Calculated properties

According to HSE03, a 2D sheet of CoC2N2S2 (+1.5% in-plane uniaxial strain perpendicular to the shortest lattice vector) has a net magnetization of 0.14 μB/atom.
According to LAK, Cr3MnSi4 in R3 (+0.8% biaxial strain in the (0001) plane) (remark: doubtful) has a net magnetization of 0.75 μB/atom.
According to r2SCAN meta-GGA, MgHgV3O8 in P63mc has a net magnetization of 0.23 μB/atom.
At the HSE06 hybrid DFT level, BaPbV2Se6 in P-6m2 shows a net magnetization of 0.20 μB/atom.
At the r2SCAN meta-GGA level, Heusler MnFe2Al in Fm-3m (remark: not the ground state) shows a net magnetization of 1.58 μB/atom. As measured, MnFe2Al (Fm-3m) has a saturation moment per atom of 0.3425 μB (2 K, spontaneous magnetization).
According to PBE+U, Ir3NiO6 in Cmmm has a net magnetization of 0.18 μB/atom.
At the GGA-PBEsol level, TbYAl4 in P6/mmm (-1.2% isotropic strain within the (11-20) plane) shows a net magnetization of 1.01 μB/atom.
According to r2SCAN meta-GGA, Fe9Pt2Pd in P4/mmm has a net magnetization of 2.32 μB/atom.
At the HSE06 hybrid DFT level, Cu4GeSiO8 in I-4 shows a net magnetization of 0.29 μB/atom.
At the GGA-PBEsol level, VTaO4 in I-4m2 (-2% isotropic strain within the (110) plane) shows a net magnetization of 0.32 μB/atom.
At the r2SCAN+rVV10 level, PbMnSe2 in I4_1/amd (cell parameters taken from CaMnSe2) shows a net magnetization of 0.00 μB/atom.
According to SCAN, manganese monoselenide in I-4m2 has a net magnetization of 0.00 μB/atom.
At the LAK level, Li3VTe4 in Pm-3m shows a net magnetization of 0.56 μB/atom.
At the GGA-PBE level, MgTi2O4 in I4/mmm shows a net magnetization of 0.29 μB/atom.
According to GGA-PBE, BaCoSnTe4 in I-4 has a net magnetization of 0.43 μB/atom.
According to LDA (VWN), AgNi in P4/mmm (+2.4% uniaxial strain along [001]) has a net magnetization of 0.12 μB/atom.